LiMg₂Co₃O₈ (R3m) | SevenNet-0 (machine-learned potential) | volume: 10.0 A^3/atom
GeGaSbTe₄, 2D slab | DFT (PBE) | formation energy: -0.12 eV per atom
W₂MoN₃ (P6̄m2), uniaxial [11̄00] strain of -1% | DFT (PBE) | density of electronic states g(E) within roughly 0.2 eV on either side of the Fermi level: 0.540 states/eV per atom | E(ε) − E(0): 1.673 meV atom⁻¹ | uniaxial stress (+ tensile, − compressive): -5.452 GPa
ordered Hf₀.₇₅Zr₀.₂₅O₂ (Amm2), uniaxial [100] strain of -1.6% | r2SCAN+rVV10 (remark: doubtful) | direction-averaged hole mass mh (harmonic mean): 1.181 mₑ
rock salt ScN (Fm3̄m), ε_biax = +3% in the (111) plane | DFT (PBE) (remark: without LO-TO splitting) | ω_max(Γ): 235 cm⁻¹; vs experimental value: ScN (Fm-3m): highest zone-centre phonon = 340.7 cm⁻¹ (film, spectroscopic ellipsometry)
Al2Ga2PSb3 (Amm2) | PW91 | volume: 28.0 A^3/atom
CaTa₂O₆ (P4₂/mnm), ε_biax = +2.4% in the (100) plane | CHGNet 0.3.0 (machine-learned potential) | E(ε) − E(0): 9.482 meV atom⁻¹ | average in-plane stress (σxx + σyy)/2 (tensile > 0): 5.072 GPa
Tl2Ga2Se3Te (P3m1) | PBEsol+D3 (remark: doubtful: it includes the strain energy of another functional's geometry) | formation energy: -0.27 eV per atom
CsBrF₆ (R3̄), -2.25% uniaxial deformation along [0001], cell otherwise fixed | GW (G0W0 from PBEsol) | theoretical band-gap energy: 7.05 eV
VPtS₄ (P3̄m1), fixed SnPtS₄ cell | DFT (LDA) | density of electronic states g(E) within roughly 0.2 eV on either side of the Fermi level: 0.576 states/eV per atom | spin polarization near the Fermi level: 78.83 % | largest local magnetic moment (spin contribution): 1.179 Bohr magnetons
Ga3Al3N4As2 (Pmm2), +2% uniaxial strain along [010] | DFT (r2SCAN) | density of electronic states g(E) within roughly 0.4 eV on either side of the Fermi level: 0.085 states/eV per atom | E(ε) − E(0): 2.836 meV atom⁻¹ | uniaxial stress (+ tensile, − compressive): 3.359 GPa
chalcopyrite CdSiAs2 (I-42d) | B3LYP | theoretical minimum direct energy gap: 1.440 eV; vs experimental value: band gap = 1.6 eV (chalcopyrite, 298 K)
wurtzite MgO, fixed ZnO cell | DFT (PBEsol) | elastic stiffness coefficient c13: 86.44 GPa | elastic stiffness coefficient c33: 175.3 GPa | elastic stiffness coefficient c44: 48.91 GPa | Poisson's ratio (Voigt–Reuss–Hill average): 0.326 | aggregate compressional wave velocity VP: 8.198 km/s | transverse sound velocity vt of the polycrystalline aggregate: 4.168 km/s; vs experimental value: unstrained MgO (Fm-3m): Poisson's ratio = 0.18 (295 K, Voigt-Reuss-Hill average of measured elastic constants); unstrained MgO (periclase, Fm-3m): transverse speed of sound = 6.01 km/s (298 K, isotropic average from elastic moduli); unstrained MgO (rock salt, Fm-3m): longitudinal speed of sound = 9.708 km/s (298 K, Hill average from single-crystal constants, ultrasonic pulse)
ordered Sc₀.₇₅Al₀.₂₅N (Pmmm), ε_biax = +1.5% in the (100) plane | DFT (r2SCAN) | E(ε) − E(0): 7.216 meV atom⁻¹ | average in-plane stress (σxx + σyy)/2 (tensile > 0): 7.390 GPa
SnTiSi₂O₈ (I4̄m2) | mBJ | CBM effective mass: 5.66 mₑ
K₂LiVS₄ (Fddd), ε_biax = +1% in the (001) plane | DFT (LDA) | volume: 23.4 A^3/atom
Ag₂CuSn (Pmm2), +1% uniaxial deformation along [001], cell otherwise fixed | TPSS | density of electronic states g(E) within roughly 0.2 eV on either side of the Fermi level: 0.275 states/eV per atom
CrN (P6̄m2), ε_biax = -1.2% in the (112̄0) plane | DFT (PBE) | density of electronic states g(E) within roughly 0.2 eV on either side of the Fermi level: 0.711 states/eV per atom | Fermi-surface average of vF: 3.309 10⁵ m/s | E(ε) − E(0): 7.007 meV atom⁻¹ | average in-plane stress (σxx + σyy)/2 (tensile > 0): -10.97 GPa
C14 HfAl₂ (P6₃/mmc), ε_biax = +0.8% in the (0001) plane | DFT (PBE) | density of electronic states g(E) within roughly 0.4 eV on either side of the Fermi level: 0.374 states/eV per atom | E(ε) − E(0): 1.748 meV atom⁻¹ | average in-plane stress (σxx + σyy)/2 (tensile > 0): 2.079 GPa
HfZrSi₂O₈ (I4̄) | DFT (PBEsol) | volume: 9.7 A^3/atom
Sr2HfZrO6 (P4/mmm) | HSE06@PBE | theoretical band-gap energy: 5.35 eV
ordered WSe₀.₂₅Te₁.₇₅ (P3m1) | optB88-vdW | theoretical minimum direct energy gap: 0.579 eV
Janus SnSSe (P3m1) | PBE+D3(BJ) | volume: 23.9 A^3/atom
YLuSi2O7 (C2), -0.8% biaxial strain in the (001) plane | DFT (PBE) | longest O–neighbour distance in the first coordination sphere: 1.648 Å | relative change in the (001) interplanar spacing: 0.881 %
NbSiC₂ (P3m1) | PET-OMat-S (machine-learned potential) | volume: 12.5 A^3/atom
Tl₂Ga₂SbBi₃ (Pm), ε_biax = -1.2% in the (001) plane | DFT (PBEsol) | density of electronic states g(E) within roughly 0.2 eV on either side of the Fermi level: 0.471 states/eV per atom | E(ε) − E(0): 1.577 meV atom⁻¹ | average in-plane stress (σxx + σyy)/2 (tensile > 0): -0.693 GPa
Be2Ge (Fm-3m), +0.75% biaxial strain in the (110) plane | DFT (PBE) | density of electronic states g(E) within roughly 0.2 eV on either side of the Fermi level: 0.098 states/eV per atom | E(ε) − E(0): 0.848 meV atom⁻¹ | average in-plane stress (σxx + σyy)/2 (tensile > 0): 1.487 GPa
AlCu (P-6m2) | SevenNet-l3i5 (machine-learned potential) | min. optical phonon freq. at Γ (imag. as negative): 168.9 cm⁻¹
Na₃Cr₃VO₈ (C2/m) | DFT (r2SCAN) | magnetic moment: 0.13 Bohr magnetons per atom
MoSSe, sheet, -2% biaxial strain in its plane | DFT (PBE) (remark: doubtful) | conduction band minimum below the vacuum level: 3.48 eV
LiF, uniaxial [001] strain of -0.8% | WC | theoretical band-gap energy: 9.15 eV; vs experimental value: unstrained LiF (Fm-3m): band gap = 14.2 eV
YAlO₃ (R3m) | DFT (PBE) | CBM effective mass: 0.41 mₑ